MACE-MPA-0 (machine-learned potential) gives GaIn2ScO6 in R3, #146 (biaxial ε∥ = +2%, (0001) plane) a cell volume per atom of 12.4 Å^3/atom.
PET-MAD-S 1.6 (machine-learned potential) gives Sc3Ga5BAl3N12 in P31m, #157 a cell volume per atom of 11.3 Å^3/atom.
MACE-MPA-0 (machine-learned potential) predicts that HgSnPb2Te4 in P4mm, #99 has a cell volume per atom of 33.4 Å^3/atom.
MACE-MPA-0 (machine-learned potential) predicts that Sn2GeSiO8 in P2/m, #10 (biaxial ε∥ = -2%, (001) plane) has a cell volume per atom of 10.5 Å^3/atom.
GGA-PBEsol predicts that CuPt-ordered GaP0.5As0.5 has a cell volume per atom of 21.6 Å^3/atom.
vdW-DF-C09 predicts that NiPdTe4 in P2/m, #10 (biaxial ε∥ = -3%, (001) plane) has a cell volume per atom of 22.7 Å^3/atom.
PET-OMAD-S+D3(BJ) (machine-learned potential) predicts that Ga2B3P5 in Imm2 has a cell volume per atom of 14.1 Å^3/atom.
GGA-PBE gives Sr2F3Cl in R3m, #160 a cell volume per atom of 20.7 Å^3/atom.
GGA-PBE gives full-Heusler Ni2MnGe (pressure: 2.5 GPa) a cell volume per atom of 12.1 Å^3/atom.
LDA predicts that cuprostibite (Cu2Sb) (biaxial ε∥ = +1.5%, (001) plane) has a cell volume per atom of 15.6 Å^3/atom. In the lab, unstrained Cu2Sb (P4/nmm) shows a volume of 16.28 Å³/atom (diffraction).
SCAN predicts that GeSi2 in I-4m2, #119 (biaxial ε∥ = +0.5%, (001) plane) has a cell volume per atom of 21.0 Å^3/atom.
r²SCAN gives PdCo in P-6m2, #187 (uniaxial strain ε = -1.5% along [0001]) a cell volume per atom of 13.0 Å^3/atom.
GGA-PBE gives PtRhMo2 in P3m1, #156 a cell volume per atom of 15.4 Å^3/atom.
LDA gives ordered Sn0.25Si0.75 in Cmcm, #63 a cell volume per atom of 22.5 Å^3/atom.
Tersoff (force field) gives ordered Ge0.6Si0.4 in R-3m, #166 (biaxial ε∥ = +2.4%, (0001) plane) a cell volume per atom of 22.4 Å^3/atom.
GGA-PBE gives Mo2VN3 in R32, #155 a cell volume per atom of 9.7 Å^3/atom.